{"compound": "monoclinic Mo1 Nb1 Si6 Ta1", "space_group": "P2", "system": "-1% uniaxial deformation along [001]", "method": "PET-MAD-S 1.6 (machine-learned potential)", "volume [A^3/atom]": 13.9}
{"compound": "Co3Ge2Se2", "space_group": "R-3m", "method": "PBEsol", "volume [A^3/atom]": 14.3}
{"compound": "orthorhombic Ge1 Ti1 Zr1", "space_group": "Cmcm", "method": "r2SCAN", "volume [A^3/atom]": 18.4}
{"compound": "alpha2-Ti₃Al", "method": "PBEsol", "volume [A^3/atom]": 16.1, "experiment": "volume = 16.72 Å³/atom (300 K, diffraction)"}
{"compound": "tetragonal Mg1 Sr1 Te2", "space_group": "P4/mmm", "method": "PBEsol", "volume [A^3/atom]": 31.7}
{"compound": "hexagonal Nb1 S4 W1", "space_group": "P-6m2", "system": "at 1.5 GPa", "method": "optB88-vdW", "volume [A^3/atom]": 18.6}
{"compound": "Ca2Ag2CTe", "space_group": "P-6m2", "method": "PBE", "volume [A^3/atom]": 22.9}
{"compound": "tetragonal ordered Cd₀.₅Zn₀.₅S", "space_group": "P-4m2", "system": "at 1.5 GPa", "method": "PBEsol", "volume [A^3/atom]": 21.4}